DFT results

crystal  space group  case  functional  remark  result  experimental value
zirconium iron antimonide (Zr10FeSb5)  C2  Sc on the Zr site (6-fold site), 1 in 20  DFT (r2SCAN)  doubtful: it includes the strain energy of another functional's geometry  substitution energy -0.07 eV  -
alpha-quartz GeO2  P3121  Cd substituting for Ge, 11.1% Cd  DFT (r2SCAN)  -  net spin moment of the cell 2 μB; largest spin moment on one atom 0.716 μB  -
Cu5S4  I-42m  -  optPBE-vdW  -  density of states within about 0.4 eV of the Fermi level 0.639 states/eV per atom  -
Ti-In compound Ti3In  Fm-3m  neutral missing In atom, 32-atom cell  DFT (PBEsol)  -  density of states within about 0.4 eV of the Fermi level 1.410 states/eV per atom; spin polarisation near the Fermi level -0.58 %; net spin moment of the cell 13.47 μB; largest spin moment on one atom 1.448 μB  -
HfNb2Ti3C6  C2/m  -  DFT (r2SCAN)  -  density of states within about 0.4 eV of the Fermi level 0.259 states/eV per atom  -
L12 FePd3  -  -  HSE03  -  density of states within about 0.4 eV of the Fermi level 0.444 states/eV per atom; spin polarisation near the Fermi level -32.96 %; largest spin moment on one atom 3.837 μB  ordered moment = 2.73 μB (ordered AuCu3 type, for Fe)
ordered Hf0.5Zr0.25Ti0.25O2  P-42m  -  rev-vdW-DF2  -  theoretical widest gap near the Fermi level 3.469 eV; theoretical gap between filled and empty levels 3.469 eV  -
Y-Sc-Zn compound YSc2Zn  P4mm  neutral Zn-on-Sc antisite defect (13-fold site), 32-atom cell  HSEsol  -  density of states within about 0.4 eV of the Fermi level 0.947 states/eV per atom  -
Y-Cu-In compound YCu4In  F-43m  Al on the In site, 1 in 4  MS1  -  theoretical gap between filled and empty levels 0.000 eV  -
Ti-Ta-Ru compound TiTaRu6  P4/mmm  -  SG4  -  density of states within about 0.4 eV of the Fermi level 1.171 states/eV per atom  -
KSr2RuO5  Immm  (010) surface, 12.2 Å film  DFT (PBEsol)  not the ground state  work function 4.06 eV  -
zirconium zinc oxide (Zr4ZnO2)  P21/m  -  DFT (r2SCAN)  -  lattice constant a 3.476 Å; lattice constant b 11.26 Å; lattice constant c 5.793 Å  -
WAs2 (tungsten diarsenide)  Cmc21  -  DFT (r2SCAN)  -  density of states within about 0.2 eV of the Fermi level 0.179 states/eV per atom  -
manganese iron boride (MnFeB2)  Amm2  (010) surface, 7.2 Å film  hybrid DFT (HSE06)  doubtful: it includes the strain energy of another functional's geometry  surface energy 2.99 J/m²  -
copper manganese gallium sulfide (CuMnGaS3)  P1  -  PBEsol+DMFT  -  largest lasting moment of a d shell in the paramagnet 4.723 μB; largest instantaneous moment of a d shell 4.753 μB  -
CaCuBi  P63mc  (10-10) surface, 11.9 Å film  DFT (r2SCAN)  -  ionization potential 3.82 eV  -
ScAlN2  P4/nmm  (100) surface, 12.3 Å film  DFT (PBEsol)  -  theoretical band gap 0.72 eV  -
Co-Ni-Cu-Al compound CoNiCuAl2  P3m1  neutral missing Cu atom, 30-atom cell  r2SCAN+rVV10  -  density of states within about 0.4 eV of the Fermi level 0.591 states/eV per atom  -
CuInS2  -  (010) film, about 8 Å thick (on the ordered crystal's own axes)  DFT (PBEsol)  -  lattice constant a 6.383 Å; lattice constant b 6.716 Å; mean distance to the nearest neighbour 2.282 Å; height between the outermost atoms 6.242 Å  -
Ni2Al5  C2/c  (001) surface, 16.5 Å film  HSE03  -  theoretical band gap 0.00 eV  -
L12 Pt3Ag  Pm-3m  -  PET-OMat-S (machine-learned potential)  -  volume 16.0 Å³ per atom  volume = 14.83 Å³/atom (diffraction)
Nb3Si5C8  P3m1  N on the C site (site 4 of 8), 4.17% N  HSEsol  doubtful: the cell isn't fully relaxed  density of states within about 0.4 eV of the Fermi level 0.275 states/eV per atom  -
Ca2MnSbO6  P21/m  Fe on the Mn site, 1 in 4  hybrid DFT (HSE06)  not the ground state  theoretical widest gap near the Fermi level 1.992 eV; theoretical gap between filled and empty levels 1.992 eV; net spin moment of the cell 17 μB; largest spin moment on one atom 4.159 μB  -
Nb6WRh  I4/mmm  (100) surface, 6.8 Å film  r2SCAN+SOC  -  work function 4.42 eV  -